{"compound": "Al2GaAs3", "system": "slab model of the (100) surface, ≈8-Å-thick layer, film plane {110} in the underlying cubic frame, outermost As exchanged for P", "method": "HSE06@PBE", "ionization potential (IP) [eV]": 5.8}
{"compound": "ZrSSe", "space_group": "C2/m", "system": "sheet, 2 layers", "method": "rev-vdW-DF2", "ionization potential (IP) [eV]": 6.0}
{"compound": "rutile-type SiO2", "system": "(100) surface plane, slab thickness = 12.7 Å", "method": "PBE0@PBE", "ionization potential (IP) [eV]": 10.3, "measured": "SiO2 (amorphous): ionisation energy = 9.4 eV"}
{"compound": "CsCl-type RbI", "space_group": "Pm-3m", "system": "(110) surface, 15.4 Å film", "method": "DFT (PBEsol)", "ionization potential (IP) [eV]": 5.0, "measured": "RbI (Fm-3m): ionisation energy = 7.3 eV (photoemission threshold)"}
{"compound": "LiI", "space_group": "Fm-3m", "system": "(001) surface, 8.9 Å film", "method": "DFT (PBEsol)", "ionization potential (IP) [eV]": 6.0, "measured": "LiI (Fm-3m): ionisation energy = 7.3 eV (photoemission threshold)"}
{"compound": "YAlO3", "space_group": "R-3c", "system": "(11-20) surface, 8.0 Å film", "method": "DFT (PBE)", "ionization potential (IP) [eV]": 6.4}
{"compound": "TiSn2S4Se2", "space_group": "Cm", "system": "sheet, 2 layers", "method": "PBE+D3(BJ)", "remark": "doubtful", "ionization potential (IP) [eV]": 6.0}
{"compound": "Ta2O5", "space_group": "Pmmn", "system": "(010) surface plane, slab thickness = 19.5 Å", "method": "HSE06@PBE", "ionization potential (IP) [eV]": 6.8}
{"compound": "GaB2N3", "space_group": "Imm2", "system": "(100) surface, 4.1 Å film", "method": "r2SCAN meta-GGA", "ionization potential (IP) [eV]": 5.8}
{"compound": "CdSnTe2", "space_group": "R-3m", "system": "(11-20) surface plane, slab thickness = 8.9 Å", "method": "DFT (PBE)", "ionization potential (IP) [eV]": 4.6}
{"compound": "Ga4In2SeS5", "space_group": "Cm", "system": "isolated sheet, 2-layer slab", "method": "PBE0@PBE", "remark": "doubtful", "ionization potential (IP) [eV]": 6.6}
{"compound": "Sr2TiSnO6", "space_group": "I4/m", "system": "(100) surface, 8.5 Å film", "method": "r2SCAN meta-GGA", "ionization potential (IP) [eV]": 6.5}
{"compound": "Cd2SbPS6", "space_group": "Cm", "system": "isolated sheet, 2-layer slab", "method": "PBEsol+D3(BJ)", "remark": "doubtful", "ionization potential (IP) [eV]": 6.0}
{"compound": "Si3Ge2Sn", "space_group": "P3m1", "system": "(11-20) surface plane, film thickness: 4.0 Å, termination: H", "method": "HSE06@PBE", "ionization potential (IP) [eV]": 5.4}
{"compound": "ZrMgN2", "space_group": "R-3m", "system": "(11-20) surface plane, slab thickness = 4.8 Å", "method": "r2SCAN+rVV10", "ionization potential (IP) [eV]": 3.6}
{"compound": "alpha-WO3", "space_group": "P4/ncc", "system": "(100) surface plane, slab thickness = 5.2 Å", "method": "vdW-DF-cx", "ionization potential (IP) [eV]": 8.1}
{"compound": "LiVF4", "space_group": "I41/a", "system": "(110) surface, 6.9 Å film", "method": "DFT (PBE)", "ionization potential (IP) [eV]": 5.0}
{"compound": "BiSbTe3", "system": "neutral V(Te) center (next to 2 Bi and 1 Sb) in a sheet, periodic cell with 20 atoms", "method": "DFT (PBE)", "remark": "doubtful", "ionization potential (IP) [eV]": 4.6}
{"compound": "Bi2S3", "system": "isolated sheet", "method": "HSE06@PBE", "ionization potential (IP) [eV]": 6.3}
{"compound": "4H-SnS2", "space_group": "P63mc", "system": "isolated sheet, 1-layer", "method": "DFT-LDA", "ionization potential (IP) [eV]": 6.9, "measured": "SnS2 (P-3m1): ionisation energy = 6.54 eV"}
{"compound": "SnGeSiN4", "space_group": "P21/m", "system": "(010) surface plane, slab thickness = 4.7 Å", "method": "HSE06@PBE", "ionization potential (IP) [eV]": 6.5}
{"compound": "GaP", "system": "(110) surface plane, slab thickness = 7.7 Å", "method": "DFT-LDA", "ionization potential (IP) [eV]": 5.5, "measured": "ionisation energy = 5.98 eV (single crystal, (110) face, 1x1 surface)"}
{"compound": "orthorhombic GeS", "system": "isolated sheet, 1-layer", "method": "HSE06@PBE", "ionization potential (IP) [eV]": 5.4, "measured": "GeS (orthorhombic (GeS-type, Pnma)): ionisation energy = 5.7 eV (photoemission)"}
{"compound": "ordered Si0.5Ge0.5", "space_group": "I-4m2", "system": "(100) surface plane, film thickness: 5.9 Å, termination: H", "method": "DFT (PBEsol)", "ionization potential (IP) [eV]": 4.7}